{"compound": "MgHf2Au3", "space_group": "No. 123", "method": "DFT (r2SCAN)", "frequency of the lowest Γ-point optical mode (negative values denote imaginary frequencies) [cm-1]": 49.87}
{"compound": "Ba2Au", "space_group": "No. 164", "method": "DFT (r2SCAN)", "frequency of the lowest Γ-point optical mode (negative values denote imaginary frequencies) [cm-1]": 57.84}
{"compound": "Ca2Pd2In", "space_group": "No. 71", "method": "PET-OMAD-S (machine-learned potential)", "frequency of the lowest Γ-point optical mode (negative values denote imaginary frequencies) [cm-1]": 75.31}
{"compound": "Mg3HgS4", "space_group": "No. 215", "method": "vdW-DF-cx", "frequency of the lowest Γ-point optical mode (negative values denote imaginary frequencies) [cm-1]": 56.44}
{"compound": "Ni2SnSb", "space_group": "No. 166", "method": "DFT (r2SCAN)", "remark": "doubtful: it relaxed to a cell whose proportions differ from the given one's by over 8%", "frequency of the lowest Γ-point optical mode (negative values denote imaginary frequencies) [cm-1]": 120.1}
{"compound": "Pd8Te", "space_group": "No. 139", "system": "+2% uniaxial strain along [001], other dimensions held", "method": "DFT (r2SCAN)", "frequency of the lowest Γ-point optical mode (negative values denote imaginary frequencies) [cm-1]": 47.19}
{"compound": "Sc2GeTe", "space_group": "P63/mmc", "method": "HISS", "frequency of the lowest Γ-point optical mode (negative values denote imaginary frequencies) [cm-1]": 78.55}
{"compound": "cristobalite-type GeO2", "space_group": "No. 92", "system": "-1.5% biaxial strain in the (100) plane", "expt.": "unstrained GeO2 (P42/mnm): electronic permittivity 4.1 (in the basal plane); unstrained GeO2 (quartz, P3121): refractive index 1.735", "method": "DFT (r2SCAN)", "frequency of the lowest Γ-point optical mode (negative values denote imaginary frequencies) [cm-1]": 72.81, "average ε∞": 2.819, "directionally averaged long-wavelength refractive index": 1.679}